Computed values

formula & space group & case & observed & theory & remark & result \\
\hline
rhombohedral ordered In₀.₈Ga₀.₂P₀.₂As₀.₈ & R3m & - & - & HISS & - & theoretical E_g^dir 0.940 eV; hole eff. mass (directional harmonic avg.) 0.142 m₀ \\
rhombohedral AlLaF₆ & R-3 & - & - & DFT-r2SCAN & doubtful: the cell's symmetry or starting geometry may have kept it from a lower structure & softest optical mode frequency at q = 0 (negative if unstable) -25.81 cm⁻¹ \\
tetragonal AlGa₂AgLa & I-4m2 & - & - & DFT-HSE06 & - & elastic stiffness c33 149.7 GPa; elastic stiffness c44 66.14 GPa; VRH Poisson's ratio 0.229; aggregate compressional wave velocity V_P 4.775 km s⁻¹; polycrystalline transverse sound velocity 2.830 km s⁻¹; Debye temperature from elastic wave velocities 340.4 K \\
rhombohedral Mg₅C & R-3m & - & - & rVV10 & - & volume per atom 20.1 Å^3/atom \\
triclinic ordered AgTe₀.₂₅S₁.₇₅ & P1 & biaxially strained by +2.4% in the (001) plane & - & DFT-r2SCAN & without LO-TO splitting & highest-frequency Γ mode without LO–TO splitting 434 cm⁻¹ \\
orthorhombic ordered Mg₀.₅Zn₀.₅O & Cmmm & biaxially strained by +1.5% in the (001) plane & Mg0.5Zn0.5O (alloy, P63mc): band gap 4.5 eV (film) & DFT-r2SCAN & - & theoretical E_g^dir 2.561 eV \\
monoclinic ordered Sn₀.₅Ge₀.₅S₂ & Pc & - & - & PBEsol+D3(BJ) & - & volume per atom 22.8 Å^3/atom \\
trigonal Al₂BAs₃ & P3m1 & at p = 3 GPa & - & WC & - & theoretical E_g^dir 0.456 eV \\
hexagonal IrNaTe₂ & P6₃/mmc & - & - & MACE-MPA-0+D3(BJ) (machine-learned potential) & without LO-TO splitting & highest-frequency Γ mode without LO–TO splitting 169 cm⁻¹ \\
cubic ordered BaZr₀.₅Ti₀.₅O₃ & Fm-3m & - & - & SevenNet-l3i5 (machine-learned potential) & - & volume per atom 14.2 Å^3/atom \\
trigonal Bi₂Mg₂Ca & P-3m1 & - & thermal conductivity 2.9 W/(m K) (polycrystal, 302 K, less the electrons' part), thermal conductivity 2.91 W/(m K) (polycrystal, 295 K, less the electrons' part, measured total less Wiedemann-Franz electronic part) & PET-OMAD-S (machine-learned potential) & - & κ_l,avg (300 K) 3.598 W m-1 K-1; phonon thermal conductivity κ_ph in the plane normal to c at 300 K 3.579 W m-1 K-1; lattice contribution to the c-axis thermal conductivity at 300 K 3.635 W m-1 K-1; isotropic average of the lattice thermal conductivity tensor at 300 K in the absence of isotopic disorder 3.612 W m-1 K-1 \\
tetragonal ordered Ru₂NiAl₁.₅Ga₁.₅ & I4/mmm & - & - & DFT-HSE06 & - & formation energy -0.67 eV/atom \\